Calculated properties

[PBEsol] Ni2AuInSb in P3m1, trigonal: formation enthalpy = -0.19 eV/atom
[r2SCAN+D3(BJ)] indium(III) telluride (In2Te3) in P-3m1, trigonal: electronic DOS in a window of about ±0.4 eV centered on the Fermi energy = 0.419 states/eV per atom
[PBEsol+DMFT] wolframite-type nickel molybdate, Te on the Mo site, 1 in 4 (remark: not the ground state): highest long-lived on-site d-electron moment in the paramagnetic (PM) phase = 1.831 μ_B, max. instantaneous d moment = 1.882 μ_B
[LDA] Co2ZrSi2 in I4/mmm: electronic DOS in a window of about ±0.4 eV centered on the Fermi energy = 0.581 states/eV per atom
[r2SCAN] Rb2AgRhCl6, (10-10) film, about 12 Å thick (on the ordered crystal's own axes), with Cs for the outermost Rb: ionization potential = 4.93 eV
[r2SCAN] V2RhGa in I4/mmm, tetragonal: electronic DOS in a window of about ±0.4 eV centered on the Fermi energy = 0.666 states/eV per atom
[r2SCAN+SOC] Ti2InN in R-3m, rhombohedral, (11-20) surface plane, 6.1 Å film: surface energy per unit area = 1.81 J m-2
[LDA] Nb2MoReSe8 in Pmm2, orthorhombic, In on the Mo site, 1 in 4: electronic DOS in a window of about ±0.4 eV centered on the Fermi energy = 0.486 states/eV per atom
[HSE06] BaRu2Ge2 in Fddd, orthorhombic, (010) surface plane, 10.5 Å film: work function Φ = 3.81 eV
[HSE06] HfTiSi in P4/nmm, tetragonal, (101) surface plane, 9.9 Å film: theoretical energy gap = 0.00 eV
[WC] ZrTa3C4 in Pmmm, orthorhombic, Hf on the Zr site, 1 in 4: electronic DOS in a window of about ±0.4 eV centered on the Fermi energy = 0.313 states/eV per atom
[rev-vdW-DF2] TaMo10 in C2/m, (110) surface, 4.1 Å film: electronic DOS in a window of about ±0.2 eV centered on the Fermi energy = 1.023 states/eV per atom
[LDA] MoPd12Au3 in P4/mmm: electronic DOS in a window of about ±0.4 eV centered on the Fermi energy = 1.105 states/eV per atom
[PBEsol] Sc3Zr in P6_3/mmc, hexagonal, (0001) surface plane, 7.6 Å film: theoretical energy gap = 0.00 eV
[r2SCAN+D3(BJ)-ATM] CaY2Rh9 in C2/m, monoclinic, neutral C interstitial, 36-atom cell: electronic DOS in a window of about ±0.4 eV centered on the Fermi energy = 0.861 states/eV per atom
[r2SCAN+SOC] L12 Pt3Sn in Pm-3m, Au substituting for Sn, 1 in 8: substitutional energy = 1.57 eV
[r2SCAN+rVV10] Ag3Sb in P6_3/mmc, hexagonal: formation enthalpy = 0.04 eV/atom; vs measured: Ag3Sb (Pmm2): formation enthalpy = 1.13 kJ/mol (powder, EMF of galvanic cells against temperature)
[r2SCAN+D3(BJ)+SOC] NbAu4 in I4/m, tetragonal, (101) surface plane, 10.5 Å film (remark: doubtful: it includes the strain energy of another functional's geometry): surface energy per unit area = 1.86 J m-2
[PBEsol] TiAu2Cu in P4/mmm, tetragonal, Pd on the Au site, 1 in 16: electronic DOS in a window of about ±0.4 eV centered on the Fermi energy = 0.689 states/eV per atom, spin polarisation near the Fermi level = 3.11 %, total spin magnetic moment of the cell = 4.567 μ_B, largest local magnetic moment (spin contribution) = 0.498 μ_B
[HSE06] SrPdGe3 in I4mm, tetragonal, Cu on the Pd site, 1 in 5: substitutional energy = 1.35 eV
[HSE06] Cu2Ga4P2SeS3 in C2: compression modulus = 79 GPa
[r2SCAN] ordered Ta0.5Nb1.5O5 in Pm, monoclinic: V/N = 17.2 Å^3/atom
[HSE03] titanium monoxide (TiO) in P-62m, hexagonal, Ag on the Ti site (3-fold site), 1 in 18: electronic DOS in a window of about ±0.4 eV centered on the Fermi energy = 0.204 states/eV per atom
[HSE06] Hf2ZnIn in P4/mmm, tetragonal, (110) surface plane, 8.5 Å film (remark: doubtful: it includes the strain energy of another functional's geometry): surface energy per unit area = 1.56 J m-2